compound, space group, system, experimental value, method, remark, result
YAl5N6, "C2/m, monoclinic", -, -, PBE, -, V/N 9.7 Å^3/atom
ZnSnO3 (zinc tin trioxide), "C2/m, monoclinic", "(001)-oriented surface, 5.9 Å film", -, PBEsol, -, surface energy 0.73 J/m^2
MoGeSi(100) surface, "Pmn21, orthorhombic", 6.7 Å film, -, PBE, -, workfunction 4.65 eV
hP12-tungsten diboride, -, "neutral boron vacancy defect (Vac_B) (site 2 of 3), 48-atom cell", -, revTPSS, -, density of electronic states g(E) within roughly 0.4 eV on either side of the Fermi level 0.278 states/eV per atom
TaW2C3, "P-6m2, hexagonal", -, -, r²SCAN, -, density of electronic states g(E) within roughly 0.4 eV on either side of the Fermi level 0.352 states/eV per atom
Ag3As (trisilver arsenide), "P63/mmc, hexagonal", "neutral interstitial silver (Ag_i), 24-atom cell, Ag-rich", -, LDA, doubtful: it includes the strain energy of another functional's geometry, ΔEf 0.45 eV
Ge3Sn, P-4m2, -, -, PBEsol, -, density of electronic states g(E) within roughly 0.4 eV on either side of the Fermi level 0.082 states/eV per atom
C3Si, "R3m, rhombohedral", -, -, SevenNet-l3i5 (machine-learned potential), -, V/N 8.0 Å^3/atom
SnSiO4, Cmmm, "(010) surface, 6.4 Å film", -, LDA, -, ionization energy 7.83 eV
Cu2MnSn(001) surface, "Cmcm, orthorhombic", 6.5 Å film, -, r²SCAN, -, net spin moment 1.05 μ_B/atom
Cd4HgTe5(100) surface, "Imm2, orthorhombic", 6.9 Å film, -, PBEsol, -, mean NN distance 2.776 Å; extent of the slab's atomic coordinates along the surface normal 5.059 Å; minimum nearest-neighbour distance 2.763 Å
Mo2Se3S, -, two-dimensional (2D) nanosheet, -, rSCAN, doubtful, ionization energy 5.52 eV
BiSb3Te6, "Pm, monoclinic", "two-dimensional (2D) nanosheet, 2 layers", "bulk BiSb3Te6 (alloy, R-3m): band gap 0.17 eV (FTIR absorption edge)", HSE06, -, theoretical minimum direct band gap 0.690 eV
MgCdTe2(11-20) surface, "P3m1, trigonal", 4.6 Å film, -, HSE06@PBE, -, theoretical minimum direct band gap 3.312 eV
Bi2Te3 (dibismuth tritelluride), "R-3m, rhombohedral", "two-dimensional (2D) nanosheet, 3 layers", Bi2Te3 (R-3m): ionisation energy 5.3 eV (photoemission threshold), PBE+D3, -, ionization energy 4.80 eV
Y2AlSi2(100) surface, "Immm, orthorhombic", 6.1 Å film, -, LDA, -, workfunction 3.87 eV
MnFe2Co, "P4mm, tetragonal", -, -, PET-OMat-S (machine-learned potential), -, arithmetic mean of the Voigt and Reuss shear moduli 90.31 GPa; Hill Young's modulus EH 220.5 GPa; c11 214.8 GPa; c12 90.39 GPa; c13 89.33 GPa; c33 216.2 GPa
NbGe2, I4/mmm, -, -, PBEsol, -, V/N 15.9 Å^3/atom
Sc3AlN4, "C2/m, monoclinic", "substitutional titanium impurity at the scandium site (Ti_Sc) (site 1 of 2), 16.7% Ti", -, PBE, -, theoretical energy of the lowest unoccupied state relative to the highest occupied state 0.000 eV
NbWS4, "Pm, monoclinic", -, -, PBE+D3(BJ), -, average layer spacing d_avg 5.909 Å
SrCdSnH2(11-20) surface, "P3m1, trigonal", 11.9 Å film, -, PBEsol, -, extent of the slab's atomic coordinates along the surface normal 11.28 Å; minimum nearest-neighbour distance 1.812 Å
B2GaAl2P5, R3m, -, -, PET-MAD-S 1.6 (machine-learned potential), -, V/N 16.8 Å^3/atom
FeAl (iron monoaluminide), "Pm-3m, cubic", -, -, LDA, -, net spin moment 0.34 μ_B/atom
TiMoSi2(100) surface, "Pmn21, orthorhombic", 7.9 Å film, -, r²SCAN, -, density of electronic states g(E) within roughly 0.2 eV on either side of the Fermi level 0.660 states/eV per atom
NaInSe2, "R-3m, rhombohedral", "substitutional titanium impurity at the indium site (Ti_In), 14.3% Ti", -, r²SCAN, -, theoretical largest energy gap near the Fermi level 1.127 eV; theoretical energy of the lowest unoccupied state relative to the highest occupied state 0.000 eV
AuBr (aurous bromide), -, "substitutional selenium impurity at the bromine site (Se_Br) in a sheet, 1 in 18", -, HSE06, -, ionization energy 5.76 eV
MoSSe, -, two-dimensional (2D) nanosheet, -, PBEsol, -, electron affinity χ 3.99 eV
WMo3(110) surface, "Cmme, orthorhombic", 3.9 Å film, -, PBE, -, density of electronic states g(E) within roughly 0.2 eV on either side of the Fermi level 1.223 states/eV per atom
HfTaNb2N4, P3m1, "(11-20) surface, 7.5 Å film", -, PBEsol, -, workfunction 3.62 eV
HfZr5N6, "C2/m, monoclinic", "substitutional carbon impurity at the nitrogen site (C_N) (next to 6 Zr), 16.7% C", -, LDA, -, density of electronic states g(E) within roughly 0.4 eV on either side of the Fermi level 0.302 states/eV per atom
orthorhombic tridymite (silicon(IV) oxide), "C2221, orthorhombic", "(110)-oriented surface, 4.4 Å film", SiO2 (amorphous): ionisation energy 9.4 eV, PBEsol, -, ionization energy 8.37 eV
SiSeS, "I212121, orthorhombic", -, -, PBE, -, elastic-constant Debye temperature TD 261.2 K